tetragonal LaIr2GaGe(100) (P4/nmm, no. 129), 12.6 Å slab / r2SCAN / mean distance to the nearest neighbour: 2.607 Å / distance between the film's outermost nuclei: 10.97 Å / shortest distance between two atoms: 2.417 Å
chalcopyrite CuBSe2, substitutional sodium on the copper site (NaCu), 1 of 8 replaced / LDA (remark: doubtful: it includes the strain energy of another functional's geometry) / substitution energy: -0.86 eV
Zr3CP (Cmcm), (100) surface, 3.4 Å film / PBEsol / work function: 3.09 eV
orthorhombic ScNiSn(100) (Pnma, no. 62), 9.9 Å slab / GAM / density of states within about 0.2 eV of the Fermi level: 0.739 states/eV per atom
ZrV2 (P63/mmc) / HSE12s / density of states within about 0.4 eV of the Fermi level: 1.399 states/eV per atom
monoclinic Fr2N2Br(010) (C2/m, no. 12), 7.4 Å slab / r2SCAN / work function: 1.55 eV
tetragonal Ni2AuCu(110) (P4mm, no. 99), 7.7 Å slab / PBEsol / calculated band gap: 0.00 eV
orthorhombic Ti4ZnN2 (Cmcm, no. 63), neutral carbon at an interstitial site (C_{i}), relative to the pure elements, supercell of 42 atoms / HSE06 (remark: doubtful: it includes the strain energy of another functional's geometry) / defect formation energy: 1.19 eV
monoclinic AsP (P2_1/m, no. 11), nanosheet, 4-layer slab / r2SCAN+D3(BJ) / electron affinity: 4.44 eV
orthorhombic Sc8In2AlGa (Imm2, no. 44) / PBEsol / density of states within about 0.4 eV of the Fermi level: 1.153 states/eV per atom / highest zone-centre vibration of the computed cell: 279.1 cm⁻¹ / energy of mixing from Sc4InAl and Sc4InGa in the P-6m2 structure: -1.954 meV/atom
trigonal Nb6CN2 (P-31m, no. 162) / r2SCAN+SOC (remark: doubtful: it includes the strain energy of another functional's geometry) / energy of formation: -0.92 eV per atom
rhombohedral CsNiF3 (R3m, no. 160) / r2SCAN / largest spin moment on one atom: 1.738 μB [experiment: CsNiF3 (P63/mmc): ordered moment = 2.26 μB (for Ni, neutron diffraction)]